Simulation summary

Task: estimate the LDA (VWN) result for Hf$_2$TiNb$_2$N$_5$ (No. 71) ((010) in-plane biaxial strain of +2.25%, no out-of-plane cell relaxation).
Answer: density of states within about 0.2 eV of the Fermi level 0.445 states/eV per atom

Q: What does PBEsol give for NbMo (No. 65) ((100) plane strained biaxially by -1.5%)?
A: The density of states within about 0.2 eV of the Fermi level is 0.590 states/eV per atom, the mean Fermi velocity is 8.050 10⁵ m/s, the energy relative to the unstrained cell is 10.90 meV/atom and the mean in-plane stress, positive in tension is -6.868 GPa.

Q: What does PBE give for Mg$_2$CdPb (No. 25) ((100) in-plane biaxial strain of -3%, no out-of-plane cell relaxation) (remark: doubtful: the k-mesh, or the interpolation on it, may be too coarse)?
A: The density of states within about 0.2 eV of the Fermi level is 0.354 states/eV per atom and the mean Fermi velocity is 9.713 10⁵ m/s.

Task: estimate the PBE result for LaFe$_2$P$_2$ (No. 139) ((001) plane strained biaxially by -1.6%).
Answer: density of states within about 0.2 eV of the Fermi level 0.790 states/eV per atom and mean in-plane stress, positive in tension -3.802 GPa

Task: estimate the vdW-DF-cx result for VMo$_4$ (No. 69).
Answer: density of states within about 0.2 eV of the Fermi level 0.552 states/eV per atom

Task: estimate the PBE result for WHfO$_4$ (No. 65) ((001) plane strained biaxially by -2.4%).
Answer: density of states within about 0.2 eV of the Fermi level 0.778 states/eV per atom, energy relative to the unstrained cell 13.55 meV/atom and mean in-plane stress, positive in tension -7.050 GPa

Q: What does r2SCAN give for half-Heusler CaAuBi?
A: The density of states within about 0.2 eV of the Fermi level is 0.100 states/eV per atom.

Measurements on MnSi (P213) find an ordered moment of 0.4 μB (cubic B20, for Mn, 0 K).
Task: estimate the WC result for B20 MnSi (P213).
Answer: density of states within about 0.2 eV of the Fermi level 0.715 states/eV per atom, spin polarisation near the Fermi level -28.59 % and largest spin moment on one atom 0.874 μB

Q: What does PBE give for TaTiSi$_2$ (No. 166) ((0001) in-plane biaxial strain of -3%, no out-of-plane cell relaxation)?
A: The density of states within about 0.2 eV of the Fermi level is 0.544 states/eV per atom and the mean Fermi velocity is 4.289 10⁵ m/s.

Q: What does PBEsol give for SnSi$_2$ (No. 225)?
A: The density of states within about 0.2 eV of the Fermi level is 0.601 states/eV per atom, the mean Fermi velocity is 10.87 10⁵ m/s and the energy relative to the P3m1 structure is 542.8 meV/atom.

As measured, unstrained YZn (Pm-3m) has a C11 of 94 GPa, a C12 of 46.5 GPa (single crystal, single-crystal measurement) and a C44 of 47.3 GPa (single crystal, single-crystal measurement).
Task: estimate the PBE result for YZn (Pm-3m) (on the lattice of LaZn).
Answer: density of states within about 0.2 eV of the Fermi level 1.130 states/eV per atom, shear modulus (Hill average) 24.98 GPa, Young's modulus (Hill average) 59.75 GPa, elastic constant C11 55.37 GPa, elastic constant C12 21.42 GPa and elastic constant C44 32.37 GPa

Task: estimate the PBE+D3(BJ) result for 1T-VTe2 (P-3m1) (+1% uniaxial strain along [0001]).
Answer: density of states within about 0.2 eV of the Fermi level 0.664 states/eV per atom, mean Fermi velocity 3.274 10⁵ m/s, spin polarisation near the Fermi level 2.70 %, largest spin moment on one atom 0.733 μB, energy relative to the unstrained cell 0.256 meV/atom and uniaxial stress, positive in tension 0.406 GPa

Task: estimate the PBEsol result for Ba$_2$TiTaO$_6$ (No. 123) ((001) plane strained biaxially by +1%).
Answer: density of states within about 0.2 eV of the Fermi level 0.219 states/eV per atom, energy relative to the unstrained cell 2.794 meV/atom and mean in-plane stress, positive in tension 3.734 GPa

Task: estimate the SCAN result for W$_4$MoN$_5$ (No. 187) ([0001] axis strained uniaxially by -1%).
Answer: density of states within about 0.2 eV of the Fermi level 0.522 states/eV per atom

Q: What does PBE give for HfPt$_2$CoSi$_4$ (No. 6)?
A: The density of states within about 0.2 eV of the Fermi level is 0.366 states/eV per atom.

Q: What does MS2 give for HfTaNi$_6$ (No. 187) ((11-20) plane strained biaxially by +2%)?
A: The density of states within about 0.2 eV of the Fermi level is 0.472 states/eV per atom.

Task: estimate the LDA result for VNbMo2 (P2/m).
Answer: density of states within about 0.2 eV of the Fermi level 0.686 states/eV per atom and mean Fermi velocity 5.513 10⁵ m/s

Q: What does PBEsol give for TaMoS$_3$Se (No. 156) ((0001) in-plane biaxial strain of +1.6%, no out-of-plane cell relaxation)?
A: The density of states within about 0.2 eV of the Fermi level is 0.421 states/eV per atom.

Task: estimate the revTPSS result for BiVN$_2$F$_2$ (No. 65) (shear strain of +4.5% between the [001] and [100] directions).
Answer: density of states within about 0.2 eV of the Fermi level 0.258 states/eV per atom, spin polarisation near the Fermi level -5.10 % and largest spin moment on one atom 1.175 μB

Task: estimate the PBEsol result for ZrTi2VSi4 (Pmmm) (at 20 GPa).
Answer: density of states within about 0.2 eV of the Fermi level 0.555 states/eV per atom

Task: estimate the LAK result for Nb$_3$W$_4$Mo (No. 35) ((001) plane strained biaxially by -1%).
Answer: density of states within about 0.2 eV of the Fermi level 0.583 states/eV per atom

Q: What does PBEsol give for Ba$_2$FeNbO$_6$ (No. 123) (under 7.5 GPa)?
A: The density of states within about 0.2 eV of the Fermi level is 0.270 states/eV per atom, the spin polarisation near the Fermi level is -39.78 % and the largest spin moment on one atom is 2.502 μB.

Task: estimate the r2SCAN+D3(BJ)-ATM+SOC result for Zr4CN3 (Pm-3m) (-1.2% biaxial strain in the (001) plane).
Answer: density of states within about 0.2 eV of the Fermi level 0.272 states/eV per atom

Task: estimate the PBE result for GaSnS2 (R-3m) (at 7.5 GPa).
Answer: density of states within about 0.2 eV of the Fermi level 0.377 states/eV per atom and mean Fermi velocity 6.566 10⁵ m/s

Q: What does PBEsol give for LuYIn$_4$Ga$_2$ (No. 25) ((001) plane strained biaxially by +1%)?
A: The density of states within about 0.2 eV of the Fermi level is 0.405 states/eV per atom, the energy relative to the unstrained cell is 1.440 meV/atom and the mean in-plane stress, positive in tension is 1.220 GPa.

In experiments on NiAl (Pm-3m), the shear modulus is 71.5 GPa (B2, 298 K), the Young's modulus is 184 GPa (B2, 298 K), the C11 is 204.6 GPa (single crystal) and the C12 is 135.4 GPa (single crystal).
Q: What does PBE give for CsCl-type NiAl?
A: The density of states within about 0.2 eV of the Fermi level is 0.428 states/eV per atom, the mean Fermi velocity is 7.200 10⁵ m/s, the shear modulus (Hill average) is 71.06 GPa, the Young's modulus (Hill average) is 185.8 GPa, the elastic constant C11 is 204.9 GPa and the elastic constant C12 is 138.6 GPa.

Q: What does PBEsol give for β-SrSi$_2$ (No. 141) (uniaxial [001] strain of +2.4%, laterally clamped)?
A: The density of states within about 0.2 eV of the Fermi level is 0.295 states/eV per atom, the energy relative to the unstrained cell is 5.733 meV/atom and the uniaxial stress, positive in tension is 3.445 GPa.

Task: estimate the PBEsol result for ZrTiSi$_4$ (No. 22) ((010) plane strained biaxially by -1.6%).
Answer: density of states within about 0.2 eV of the Fermi level 0.344 states/eV per atom, energy relative to the unstrained cell 11.20 meV/atom and mean in-plane stress, positive in tension -7.310 GPa

Task: estimate the vdW-DF-cx result for TiPdGe (No. 189).
Answer: density of states within about 0.2 eV of the Fermi level 0.471 states/eV per atom

Q: What does LAK give for LiMnAu2 (Fm-3m) (at 2 GPa)?
A: The density of states within about 0.2 eV of the Fermi level is 0.356 states/eV per atom, the mean Fermi velocity is 9.444 10⁵ m/s, the spin polarisation near the Fermi level is -25.60 % and the largest spin moment on one atom is 4.263 μB.

Q: What does r2SCAN give for IrCuAl$_6$ (No. 187) (under 6 GPa)?
A: The density of states within about 0.2 eV of the Fermi level is 0.290 states/eV per atom.

Task: estimate the optB88-vdW result for Ti$_4$CN (No. 119).
Answer: density of states within about 0.2 eV of the Fermi level 0.539 states/eV per atom